First-principles data

We ran DFT-r2SCAN on orthorhombic SiO2 (#20) and found that its lattice constant a is 4.942 Å, its lattice constant b is 8.844 Å, its lattice constant c is 8.204 Å, its density is 2.226 g/cm³, its mean distance to the nearest neighbour is 1.607 Å and its shortest distance from Si to its first shell of neighbours is 1.602 Å. In the lab, it shows a = 5.034, b = 8.755, c = 8.212 Å (diffraction, on the paper's own axes) and a density of 2.26 g/cm³ (α-tridymite). We ran DFT-PBEsol on rhombohedral CoAsO3 (#161) and found that its lattice constant a is 5.239 Å, its lattice constant c is 13.06 Å, its density is 5.836 g/cm³ and its mean distance to the nearest neighbour is 1.902 Å. When CoAgZn2 (P4/mmm) (+1% biaxial strain in the (001) plane) is calculated with DFT-PBE, the lattice constant a is 2.893 Å, the lattice constant c is 6.687 Å, the density is 8.828 g/cm³, the mean distance to the nearest neighbour is 2.571 Å and the shortest distance from Zn to its first shell of neighbours is 2.494 Å. When tetragonal ordered Hg0.5Zn0.5Te (#115) (ε_biax = +1.5% in the (110) plane) is calculated with DFT-PBE, the lattice constant a is 4.517 Å, the lattice constant c is 6.552 Å, the density is 6.478 g/cm³, the mean distance to the nearest neighbour is 2.751 Å, the shortest distance from Hg to its first shell of neighbours is 2.874 Å and the longest distance from Hg to its first shell of neighbours is 2.874 Å. When orthorhombic magnesium bismuth oxide (MgBi2O5) (#63) is calculated with DFT-PBEsol, the lattice constant a is 4.263 Å, the lattice constant b is 10.74 Å, the lattice constant c is 10.84 Å, the density is 6.994 g/cm³ and the mean distance to the nearest neighbour is 2.131 Å. We ran DFT-PBEsol on monoclinic ordered GeS0.5Te0.5 (#8) and found that its lattice constant a is 7.132 Å, its lattice constant b is 3.982 Å, its lattice constant c is 6.802 Å, its density is 5.554 g/cm³, its mean distance to the nearest neighbour is 2.591 Å and its β of the conventional cell is 109.3 °. We ran DFT-r2SCAN on Ba2TiPbO6 (Amm2) and found that its lattice constant a is 8.177 Å, its lattice constant b is 5.950 Å, its lattice constant c is 6.007 Å, its density is 7.110 g/cm³ and its mean distance to the nearest neighbour is 2.136 Å. We ran rev-vdW-DF2 on BiFeO3 (P4mm) and found that its lattice constant a is 3.715 Å, its lattice constant c is 4.749 Å, its density is 7.927 g/cm³, its mean distance to the nearest neighbour is 1.995 Å, its shortest distance from O to its first shell of neighbours is 1.854 Å and its longest distance from O to its first shell of neighbours is 1.969 Å. Experimentally, BiFeO3 (rhombohedral R3c) has a density of 8.33 g/cm³ (powder, X-ray density, XRD Rietveld).